Calculated properties

trigonal AlNaP2S6 [P-31c]
functional: r2SCAN+rVV10
atomic volume: 20.8 Å3/atom

orthorhombic Ra2SbTe2F3 [Aem2]
functional: rev-vdW-DF2
atomic volume: 28.4 Å3/atom

triclinic OsSi4P4 [P1]
functional: r2SCAN meta-GGA
atomic volume: 16.9 Å3/atom

orthorhombic Ga2K [Imma]
functional: r2SCAN meta-GGA
atomic volume: 24.3 Å3/atom

rhombohedral HgLi4Sb2 [R-3m]
functional: r2SCAN+rVV10
atomic volume: 20.4 Å3/atom

monoclinic IrY4I5 [C2/m]
functional: r2SCAN+rVV10
atomic volume: 33.9 Å3/atom

4H-lead iodide
functional: optB86b-vdW
atomic volume: 42.3 Å3/atom
measured: volume 41.84 Å³/atom (diffraction)

hexagonal GaSr6Ge [P-6], spin-unpolarized
functional: r2SCAN meta-GGA
atomic volume: 38.5 Å3/atom

BaCaZr2O6 [P42mc]
functional: r2SCAN meta-GGA
atomic volume: 13.9 Å3/atom

hexagonal Be3Cu [P63/mmc]
functional: DFT (PBE)
atomic volume: 8.9 Å3/atom

rhombohedral ordered Mg0.5Zn0.5Se2C2N2 [R3]
functional: r2SCAN meta-GGA
atomic volume: 22.5 Å3/atom

L21 SnPt2Sc
functional: r2SCAN meta-GGA
atomic volume: 17.7 Å3/atom
measured: volume 17.28 Å³/atom (diffraction)